Volume: calculated and measured

BaSn2S5 (Pccn)
- calculated, PBE: 26.67 Å³/atom
- calculated, r2SCAN0: 25.79 Å³/atom
- calculated, r2SCAN: 26.03 Å³/atom
- calculated, HSE06: 26.08 Å³/atom
- calculated, PBE0: 26.07 Å³/atom
- lab: 25.21 Å³/atom (293 K, diffraction)

C9H7N3 (P-1)
- calculated, r2SCAN+rVV10: 10.11 Å³/atom
- calculated, HSE06+D3(BJ): 10.5 Å³/atom
- calculated, r2SCAN+D3(BJ): 10.22 Å³/atom
- calculated, rVV10: 10.2 Å³/atom
- lab: 10.68 Å³/atom (100 K, diffraction)

GdCo3B2 (P6/mmm)
- calculated, HSE06: 10.79 Å³/atom
- calculated, PBEsol: 10.59 Å³/atom
- calculated, r2SCAN: 10.83 Å³/atom
- calculated, PET-OMat-S (machine-learned potential): 10.96 Å³/atom
- calculated, PBE: 10.98 Å³/atom
- lab: 11.15 Å³/atom (diffraction)
- lab: 11.29 Å³/atom (diffraction)

KCd4As3 (R-3m)
- calculated, PBE: 27.36 Å³/atom
- calculated, PET-OMAD-S (machine-learned potential): 25.68 Å³/atom
- calculated, r2SCAN: 26.42 Å³/atom
- calculated, r2SCAN+rVV10: 25.84 Å³/atom
- calculated, PBEsol: 25.69 Å³/atom
- lab: 25.91 Å³/atom (200 K, diffraction)

(H3O)4(SO4)2·9H2O (Cm)
- calculated, r2SCAN+rVV10: 8.26 Å³/atom
- lab: 8.76 Å³/atom (diffraction)

zircon-type ScPO4
- calculated, r2SCAN: 10.49 Å³/atom
- calculated, B3LYP: 10.7 Å³/atom
- calculated, PBE0: 10.48 Å³/atom
- calculated, LDA: 10.13 Å³/atom
- calculated, SevenNet-0+D3(BJ) (machine-learned potential): 10.55 Å³/atom
- lab: 10.50 Å³/atom (diffraction)

LiYGa4 (P-6m2)
- calculated, PBE: 18.84 Å³/atom
- calculated, r2SCAN+rVV10: 18.19 Å³/atom
- calculated, r2SCAN: 18.42 Å³/atom
- calculated, SevenNet-0 (machine-learned potential): 18.83 Å³/atom
- lab: 18.48 Å³/atom (diffraction)

MnSn2 (I4/mcm)
- calculated, PBEsol: 18.74 Å³/atom
- calculated, CHGNet 0.3.0 (machine-learned potential): 19.83 Å³/atom
- calculated, r2SCAN: 21.07 Å³/atom
- calculated, PBE: 19.91 Å³/atom
- calculated, PBE0: 22.26 Å³/atom
- lab: 20.13 Å³/atom (diffraction)
- lab: 19.94 Å³/atom (157 K, diffraction)

C10H16N2O8 (P-1)
- calculated, r2SCAN+rVV10: 8.29 Å³/atom
- lab: 8.77 Å³/atom (293 K, diffraction)

Pu2O3 (P-3m1)
- calculated, PBEsol: 14.01 Å³/atom
- calculated, TM: 14.27 Å³/atom
- calculated, LDA+U: 14.15 Å³/atom
- calculated, r2SCAN: 14.91 Å³/atom
- calculated, MACE-MPA-0 (machine-learned potential): 14.79 Å³/atom
- lab: 15.10 Å³/atom (diffraction)
- lab: 15.21 Å³/atom (diffraction)

K3InCl6 (P21/c)
- calculated, r2SCAN+rVV10: 27.59 Å³/atom
- lab: 27.65 Å³/atom (295 K, diffraction)

Ba6Cu11F34 (P-1)
- calculated, r2SCAN: 13.55 Å³/atom
- calculated, r2SCAN+U: 13.51 Å³/atom
- lab: 13.69 Å³/atom (diffraction)

K2Mn3(HPO3)4 (R-3m)
- calculated, r2SCAN+U: 12.07 Å³/atom
- lab: 12.15 Å³/atom (293 K, diffraction)

diamond cubic Sn
- calculated, PBEsol: 34.93 Å³/atom
- calculated, AM05: 35.3 Å³/atom
- calculated, LDA: 33.69 Å³/atom
- calculated, LAK: 38.05 Å³/atom
- calculated, PBE0: 35.05 Å³/atom
- lab: 34.19 Å³/atom (diffraction)

orthorhombic Eu2SiO4
- calculated, r2SCAN: 13.73 Å³/atom
- lab: 14.10 Å³/atom (diffraction)

C8H9NO2S (P-1)
- calculated, r2SCAN+rVV10: 9.38 Å³/atom
- lab: 9.81 Å³/atom (200 K, diffraction)